DFT results

Calculations on nitrogen in #4 (at 4 GPa) with LAK yield a calculated energy gap of 6.7 eV. As measured, N2 (Pa-3) has an optical gap of 8.5 eV (film, 6 K, VUV absorption). Calculations on Hf₄SnS₇Se₃ in #156 with B1WC yield a calculated energy gap of 1.3 eV. Calculations on Au₂CuGa in #123 with DFT-HSE06 yield a calculated energy gap of 0.0 eV. With MN12-SX, we obtain for fcc iridium in #225 (+3% biaxial strain in the (110) plane) a calculated energy gap of 0.0 eV. As measured, unstrained Ir (fcc, Fm-3m) has a band gap of 0 eV (a metal, no gap). With DFT-r2SCAN, we obtain for NiRuF₆ in #149 (-3% uniaxial strain along [1-100], other dimensions held) a calculated energy gap of 0.0 eV. With DFT-HSE06, we obtain for La₂BiSbO₆ in #146 (on the lattice of Y2BiSbO6) a calculated energy gap of 4.1 eV. Calculations on NaLiTa₂O₆ in #146 (R3 order with 50% unlike pairs) with evGW0@r2SCAN yield a calculated energy gap of 4.6 eV. With HSE12s, we obtain for ε-tantalum mononitride in #189 (+3% uniaxial strain along [1-100]) a calculated energy gap of 0.0 eV. Measurements on unstrained TaN (ε, hexagonal, P-62m) find a band gap of 0 eV (a metal, no gap). With PBEsol+DMFT, we obtain for SrMnNiGe₂ in #5 a calculated energy gap of 0.0 eV. With DFT (LDA), we obtain for Zn₂SnHfO₆ in #146 a calculated energy gap of 2.7 eV. With DFT-HSE06, we obtain for Ti₂RhNi₈ in #12 a calculated energy gap of 0.0 eV. With DFT-PBEsol, we obtain for Hf₂GaN in #194 a calculated energy gap of 0.0 eV. With r2SCAN+rVV10, we obtain for SnPAs₂ in #160 a calculated energy gap of 0.0 eV. With DFT-r2SCAN, we obtain for La3NiAl3Ge2 in P-62m a calculated energy gap of 0.0 eV. With DFT-r2SCAN, we obtain for α-iron a calculated energy gap of 0.0 eV. As measured, it has a band gap of 0 eV (a metal, no gap). Calculations on Ca₃PClBr₂ in #123 with DFT-HSE06 yield a calculated energy gap of 2.6 eV. Calculations on ZrCuAl in #74 (on the lattice of TiCuAl) with DFT-PBEsol yield a calculated energy gap of 0.0 eV. Calculations on A-type yttria with DFT-PBEsol yield a calculated energy gap of 4.2 eV. Experiment gives Y2O3 (Ia-3) a band gap of 5.6 eV (approximate). With DFT-HSE06, we obtain for Pt₃Zn₂Sn in #164 a calculated energy gap of 0.0 eV. Calculations on Al₂Ga₂Se₃Te₃ in #10 with MS-B86bl yield a calculated energy gap of 0.0 eV. Calculations on Tl2SnF6 in Fm-3m with vdW-DF-cx yield a calculated energy gap of 4.5 eV. With WC, we obtain for Ni₄SnSi₃ in #35 (on the lattice of Ni4GeSi3) a calculated energy gap of 0.0 eV. With r2SCANh, we obtain for calcium selenite in #14 (-0.75% biaxial strain in the (010) plane) a calculated energy gap of 5.6 eV. Calculations on Gd2CN2O2 in P-3m1 (+1.5% biaxial strain in the (0001) plane) with DD-RSH-CAM yield a calculated energy gap of 5.7 eV. Calculations on Ta₄IrAu₃Al₄ in #38 (at 10 GPa) with TASK yield a calculated energy gap of 0.0 eV. With CAM-B3LYP, we obtain for C₆H₄ClNO in #4 a calculated energy gap of 5.5 eV. Calculations on Hf4TiC5 in R-3m (on the lattice of Ta4TiC5) with DFT-PBEsol yield a calculated energy gap of 0.0 eV. With HSE12s, we obtain for Co₅SnAs₂ in #71 a calculated energy gap of 0.0 eV. With AM05, we obtain for Ba₂CuPd₃Zn₄ in #21 (+2% uniaxial strain along [100]) a calculated energy gap of 0.0 eV. Calculations on B5PAs4 in R3m with evGW0@PBEsol yield a calculated energy gap of 1.7 eV. Calculations on Sr₂ZnPBi in #36 (at 8 GPa) with DFT-HSE06 yield a calculated energy gap of 0.3 eV. With DFT-HSE06, we obtain for nickel(II) telluride in #87 a calculated energy gap of 0.0 eV.